Simulation summary

[PET-MAD-S 1.6+D3(BJ) (machine-learned potential)] CuSbPCl [#156], -1.5% (0001) biaxial strain: E(ε) − E(0) = 2.682 meV per atom, average in-plane stress (tensile positive) = -1.412 GPa
[DFT-PBEsol] Mn₃CoNi₂P₃ [#38]: density of states at the Fermi level = 0.495 states/eV per atom, spin polarization around the Fermi energy = -61.07 %, highest spin magnetic moment among all atomic sites = 2.606 μB
[DFT-r2SCAN] Cd5PbS6 [Cm]: ρ = 4.949 g/cc, average nearest-neighbor distance = 2.561 Å, a = 7.246 Å, length of lattice vector b = 12.83 Å, unit-cell edge length c = 7.372 Å, lattice angle β of the conventional cell = 109.7 degrees
[PBE+D3] Li₂BaSrCl₆ [#123]: mh* (harmonic average over directions) = 0.954 m₀
[PBE+D3(BJ)] MgZnSi2O6 [R3]: mh* (harmonic average over directions) = 2.224 m₀
[DFT-r2SCAN] Ru₂Co₂NiSi₁₀ [#160], (0001)-plane biaxial strain: +3%, cell clamped out of plane: N(E) within ~0.4 eV of EF = 0.364 states/eV per atom, E(ε) − E(0) = 29.40 meV per atom, average in-plane stress (tensile positive) = 10.84 GPa
[PET-OMat-S (machine-learned potential)] VNiSi [#216], constrained to the TaNiSi lattice: K0 = 97 GPa
[HSE06@PBE] W₃MoO₁₂ [#75], -3.6% (100) biaxial strain: computed direct band gap = 2.386 eV
[DFT-r2SCAN] TiTaWSi₆ [#3], +3% [001] uniaxial strain, lateral dimensions fixed: average nearest-neighbor distance = 2.543 Å, shortest W–neighbor distance in the first coordination shell = 2.572 Å, distance from tungsten to the furthest atom in its first coordination sphere = 2.828 Å
[SevenNet-l3i5 (machine-learned potential)] InScO3 [P3m1]: formation energy = -2.4 eV per atom
[DFT-PBEsol] PbSnSbCl [#38]: cell volume per atom = 29 Å³ per atom
[DFT (LDA)] CsKH₂F₄ [#97]: computed E_gap = 6.2 eV
[DFT-r2SCAN] WS₂, 2D slab: lowest optical phonon frequency at Γ (imaginary shown as negative) = 293.8 cm-1
[DFT-PBE] SnO₂ [#137]: cell volume per atom = 12 Å³ per atom; vs experiment: SnO2 (P42/mnm): volume 11.92 Å³/atom (diffraction)
[DFT-PBE] ZnAl₂SnN₄ [#6]: mh* (harmonic average over directions) = 0.510 m₀
[DFT-PBE] α-quartz SiO2 [P3121], +3% biaxial strain in the (11-20) plane, other dimensions held: E(ε) − E(0) = 6.826 meV per atom, average in-plane stress (tensile positive) = 3.123 GPa
[PET-OMat-S+D3(BJ) (machine-learned potential)] LuScB₂S₆ [#148]: elastic constant C44 = 33.99 GPa, Poisson's ratio νH in the Hill approximation = 0.324, isotropic aggregate VP = 5.589 km s⁻¹, transverse acoustic velocity vT in polycrystalline form = 2.855 km s⁻¹, θD from the mean sound velocity = 353.4 K
[DFT (LDA)] K₂Zn₃N₂Te [#191]: a = 6.154 Å, ρ = 3.766 g/cc, average nearest-neighbor distance = 2.277 Å, shortest Te–neighbor distance in the first coordination shell = 3.553 Å, distance from tellurium to the furthest atom in its first coordination sphere = 3.553 Å
[r2SCAN+rVV10] Ru₅Rh [#164], -2.4% (0001) biaxial strain: N(E) within ~0.4 eV of EF = 0.839 states/eV per atom, E(ε) − E(0) = 36.06 meV per atom, average in-plane stress (tensile positive) = -18.75 GPa
[DFT-r2SCAN] hexagonal WSi2 [P6422]: lowest optical phonon frequency at Γ (imaginary shown as negative) = 160.1 cm-1
[PET-OMat-S (machine-learned potential)] Cd2SnSe2Te [Imm2]: cell volume per atom = 27 Å³ per atom
[DFT-PBEsol] Si₄GeC₂Sn [#8]: N(E) within ~0.4 eV of EF = 0.232 states/eV per atom, energy measured from that of the Pm ordering with an unlike-pair fraction of 71% = 107.2 meV per atom
[EAM (force field)] Co₉Cu₅ [#156]: Voigt–Reuss–Hill shear modulus = 61.73 GPa, VRH Young's modulus = 163.3 GPa, elastic constant C11 = 243.2 GPa, elastic constant C12 = 131.4 GPa, elastic constant C13 = 86.17 GPa, elastic constant C33 = 289.5 GPa
[GFN1-xTB (tight binding)] Si3C5 [P-43m], -0.75% biaxial strain in the (001) plane (remark: without LO-TO splitting): top zone-centre optical mode = 838 cm-1
[DFT-PBEsol] Sn₄S₅Se₃ [#8], (100)-plane biaxial strain: -4.5%, cell clamped out of plane: E(ε) − E(0) = 32.70 meV per atom, average in-plane stress (tensile positive) = -5.228 GPa
[DFT-r2SCAN] TiSiN₂O [#9]: computed direct band gap = 2.820 eV
[DFT-PBE] PbHgZn₂Te₄ [#8]: mh* (harmonic average over directions) = 0.262 m₀
[DFT-HSE06] half-Heusler ZrCoBi: computed direct band gap = 2.420 eV
[B3LYP] ScBi₂GaO₆ [#146]: computed E_gap = 4.7 eV
[SevenNet-0 (machine-learned potential)] Li2NbOsO6 [R3], -2.4% biaxial strain in the (0001) plane, other dimensions held: E(ε) − E(0) = 9.885 meV per atom, average in-plane stress (tensile positive) = -6.515 GPa
[PBE0@PBE] SnPt2S2Te3Se, sheet, +2.4% uniaxial strain along a shortest lattice vector (remark: doubtful): conduction band minimum below the vacuum level = 3.7 eV
[DFT-PBEsol] BiSb₃Se₂Te₄, 2D slab, uniaxially strained by +1% along a shortest lattice vector, transverse dimensions unchanged: E(ε) − E(0) = 0.620 meV per atom, uniaxial stress (tension positive) = 0.662 N/m